[hybrid DFT (HSE06)] HgGa₂S₂Se₂ [No. 5], strained +1.5% in shear between [100] and [010]: calculated band gap = 2.2 eV
[HISS] ordered Hg₀.₄Zn₀.₆S₀.₂Te₀.₈ [No. 160]: cell volume per atom = 29 Å³/atom
[vdW-DF-C09] Au [No. 166]: mean density of states in a window of roughly ±0.2 eV centred on E_F = 0.287 states/eV per atom, direction-averaged Drude plasma frequency = 8.836 eV, unscreened plasma energy in the basal plane = 8.861 eV, unscreened plasma frequency along c = 8.786 eV, direction-averaged ρλ = 8.516 10⁻¹⁶ Ω m², (ρλ)_ab = 8.296 10⁻¹⁶ Ω m² [experimental value: Au (Fm-3m): plasma energy = 9 eV (Drude, interband term separate), plasma energy = 9.03 eV, plasma energy = 8.6 eV (Drude model)]
[r2SCAN0] ordered In₀.₂Ga₀.₄Al₀.₄P [No. 8]: calculated band gap = 3.0 eV
[DFT (r2SCAN)] BeZn₃S₃Te [No. 156] (remark: without LO-TO splitting): highest-frequency Γ mode without LO–TO splitting = 578 cm^-1
[MACE-MPA-0 (machine-learned potential)] ordered LaCo₂Sb₁.₅As₀.₅ [No. 38] (remark: without LO-TO splitting): highest-frequency Γ mode without LO–TO splitting = 252 cm^-1
[hybrid DFT (HSE06)] Ta-W-Co compound Ta₃W₂Co [No. 123]: formation energy per atom = 0.0 eV atom⁻¹
[HISS] CsRbHOCl [P1], +0.75% biaxial strain in the (001) plane: calculated band gap = 5.5 eV
[hybrid DFT (HSE06)] Al-Hf-Ti compound AlHf₂Ti [No. 123]: calculated band gap = 0.0 eV
[PBEsol0] KPN₂ [No. 227]: calculated smallest direct gap = 4.493 eV
[PET-OMAD-S (machine-learned potential)] Ta-V-Pt compound Ta₃VPt₄ [No. 139]: polycrystalline shear wave velocity = 2.735 km/s, Debye characteristic temperature from elastic data = 365.1 K
[DFT (r2SCAN)] magnesium lead tin sulfide MgPbSn₄S₆ [No. 10]: Hill-averaged shear modulus G_H = 30.79 GPa, E_VRH = 77.20 GPa, highest Γ-point phonon frequency of the simulation cell = 257.5 cm^-1, ν_VRH = 0.254, v_L (polycrystal) = 4.248 km/s, polycrystalline shear wave velocity = 2.440 km/s
[hybrid DFT (HSE06)] Li₂SiS₃ [No. 36], pressure: 2 GPa: calculated smallest direct gap = 4.380 eV
[DFT (PBEsol)] ordered Mg₀.₅Zn₀.₅S₀.₇₅Se₀.₂₅ [No. 156]: formation energy per atom = -1.0 eV atom⁻¹
[GFN1-xTB (tight binding)] 3R-NbSe₂, biaxially strained by +0.5% in the (0001) plane (remark: doubtful: it relaxed to a cell whose proportions differ from the given one's by over 8%): cell volume per atom = 18 Å³/atom [experimental value: unstrained NbSe2 (R3m): volume = 21.62 Å³/atom (diffraction)]
[HISS] Hf-Cu-Ga compound Hf₂CuGa [No. 38]: mean density of states in a window of roughly ±0.2 eV centred on E_F = 0.548 states/eV per atom, ⟨v_F⟩ = 5.127 10⁵ m/s
[HISS+SOC] sodium lithium aluminum iodide Na₂LiAlI₄ [No. 139]: cell volume per atom = 33 Å³/atom
[DFT (r2SCAN)] titanium nitride TiN [No. 187] (remark: without LO-TO splitting): highest-frequency Γ mode without LO–TO splitting = 485 cm^-1
[DFT-LDA] ScPtNiZn [F222]: mean density of states in a window of roughly ±0.4 eV centred on E_F = 0.449 states/eV per atom
[r2SCAN+D3(BJ)] hafnium tin sulfide HfSn₂S₆ [No. 148], pressure: 0.5 GPa: cell volume per atom = 23 Å³/atom
[DFT (r2SCAN)] ordered Y₃ZnAl₀.₅In₁.₅ [No. 107]: D_calc = 5.807 g/cm³, mean NN distance = 3.146 Å, unit cell dimension a = 5.117 Å, lattice parameter c = 22.62 Å, mean Al–neighbor distance (8 nearest neighbors) = 3.198 Å, mean In–neighbor distance (8 nearest neighbors) = 3.236 Å
[hybrid DFT (HSE06)] Mg-Y-Ni-Ga compound MgYNi₂Ga₂ [No. 164]: calculated band gap = 0.0 eV
[DFT (PBEsol)] Ti-Nb-Al compound TiNb₂Al₉ [No. 69], pressure: 2.5 GPa: calculated band gap = 0.0 eV
[DFT (PBEsol)] potassium lutetium indium oxide K₂LuInO₄ [No. 10]: minimum optical phonon frequency ω_min at the Γ point (imaginary modes negative) = 101.5 cm^-1, average ε_∞ = 3.880, n_∞ (orientational average) = 1.970
[hybrid DFT (HSE06)] InGa₂B₂Bi₅ [No. 160]: formation energy per atom = 0.5 eV atom⁻¹
[GW (G0W0 from r2SCAN)] Rb2NaIrO6 [Fm-3m]: absorption edge at α = 10 μm⁻¹ = 2.530 eV, R at 589 nm = 28.22 %, 589 nm refractive index = 3.261, imaginary part of the refractive index at 589 nm = 0.130, 193 nm refractive index = 1.544, imaginary part of the refractive index at 193 nm = 0.001
[r2SCAN+rVV10] Mn2Ga2S5 [P-3m1] (remark: not the ground state; without LO-TO splitting): highest-frequency Γ mode without LO–TO splitting = 446 cm^-1 [experimental value: highest zone-centre phonon = 432 cm⁻¹ (single crystal, Raman)]
[DFT-LDA] lithium niobium oxide Li₃NbO₄ [No. 139]: calculated smallest direct gap = 1.120 eV
[PET-OMAD-S (machine-learned potential)] Ta-Nb-Cu-Ag compound TaNbCu₃Ag₃ [No. 99]: formation energy per atom = 0.2 eV atom⁻¹
[rev-vdW-DF2] Ag₂HgSiS₃Te [No. 8] (remark: doubtful: the gap is so narrow that the bands may be crossed or inverted): calculated band gap = 0.0 eV
[DFT (PBEsol)] niobium sulfide NbS [No. 187]: calculated band gap = 0.0 eV
[PET-OMAD-S (machine-learned potential)] Sc3Pd2Mg3Si [P-62m] (remark: doubtful: it relaxed to a cell whose proportions differ from the given one's by over 8%; without LO-TO splitting): highest-frequency Γ mode without LO–TO splitting = 355 cm^-1